Computed values

| formula | symmetry | functional | cell volume per atom [Å³ per atom] | observed |
|---|---|---|---|---|
| Zn2SiO4 | Cmc21 | SevenNet-0+D3(BJ) (machine-learned potential) | 9 | Zn2SiO4 (R-3): volume = 12.42 Å³/atom (diffraction) |